According to PBEsol+D3, vacancy-ordered double perovskite Rb2SeBr6 (Fm-3m) (at 4 GPa) has an average electron effective mass of 0.25 m_e.

According to HSE06, Be2Si2P3As (Pm, #6) (P1 ordering, 50% unlike pairs) has a heat of formation of -0.33 eV/atom.

At the PBEsol+D3(BJ) level, CClSb (I4mm, #107) (under an applied pressure of 1.5 GPa) (remark: doubtful) shows an orientationally averaged effective hole mass (harmonic average) of 0.750 m_e.

At the rev-vdW-DF2 level, C5N4 (R3c, #161) ((11-20) plane strained biaxially by +1%) shows a median optical transition energy E_med of 7.929 eV, a strain energy of 0.004 meV atom⁻¹ and a mean in-plane stress (negative in compression) of 0.258 GPa.

At the PBEsol level, CoRhSr2Si2 (P-4m2, #115) shows a cell volume per atom of 22.7 Å³/atom.

According to HSE06, SnGa2ZnO6 (R3, #146) has a theoretical E_gap of 3.74 eV.

According to MACE-MPA-0 (machine-learned potential), Ni3Pt2Ge4 (P3m1, #156) (remark: without LO-TO splitting) has an ω_max(Γ) of 328 cm-1.

According to r2SCAN, Rb3SbBr6 (Fm-3m, #225) has a density ρ of 3.315 g/cm^3, a mean nearest-neighbour distance of 3.119 Å, a lattice parameter a of 11.98 Å and a mean radius of the first coordination shell around the rubidium site of 4.032 Å.

As measured, unstrained Ni4Mo (I4/m) has a volume of 11.66 Å³/atom (diffraction). According to PBEsol, Ni4Mo (I4/m, #87) (+1.5% uniaxial deformation along [110]) has a cell volume per atom of 11.3 Å³/atom.

According to r2SCAN, BiSnAg2Au (P3m1, #156) has a cell volume per atom of 24.3 Å³/atom.

At the HSE06 level, CdCN2 (cadmium cyanamide) (R-3m, #166) ((0001) plane strained biaxially by -2.4%) shows an average electron effective mass of 0.66 m_e.

At the PBE level, Tl2Fe2As (Fmm2, #42) shows a heat of formation of 0.37 eV/atom.

According to rev-vdW-DF2, O (oxygen) (I4/mmm, #139) has a theoretical E_gap of 0.00 eV.

According to SOGGA, Ni5Co4 (I4/mmm, #139) has a density of states N(E) averaged over approximately E_F ± 0.2 eV of 1.001 states/eV per atom, a spin polarization around the Fermi energy of -68.44 % and a largest single-site spin moment (m_max) of 1.642 μ_B.

At the r2SCAN+D3(BJ) level, XeF2 (xenon difluoride) (I4/mmm, #139) (under an applied pressure of 8 GPa) (remark: without LO-TO splitting) shows an ω_max(Γ) of 513 cm-1.

According to PBEsol+U, YCuF6 (R-3) (remark: doubtful) has an orientationally averaged effective hole mass (harmonic average) of 4.259 m_e.